Simulation summary

compound, symmetry, system, theory, remark, calculated band gap [eV], measured
MgGeN2, P21/c, -2% biaxial strain in the (010) plane, DFT-PBEsol, -, 2.45, "MgGeN2 (Pna21): band gap = 4.28 eV (film, optical transmittance)"
Ga5AlP3As3, Pmm2, +2% uniaxial strain along [001], HSE06@PBE, -, 1.92, -
ZrHfSr₂O₆, I4/m, -1% biaxial strain in the (110) plane, DFT-HSE06, -, 5.39, -
Sn₄GeSi₇, Pm, -2% biaxial strain in the (001) plane, DFT-PBEsol, doubtful: the gap is so narrow that the bands may be crossed or inverted, 0.06, -
zirconium(IV) selenide, P4₂/nmc, -, HSE06@PBE, -, 1.42, ZrSe2 (P-3m1): band gap = 1.18 eV
Ba₂CsAsCl₂, P6̄m2, -, DFT-PBE, -, 1.05, -
Cd3ZnS3Se, R3m, +1.6% biaxial strain in the (10-10) plane, DFT-HSE06, -, 2.04, -
cubic perovskite lead(II) titanate, -, -, DFT-HSE06, -, 2.71, -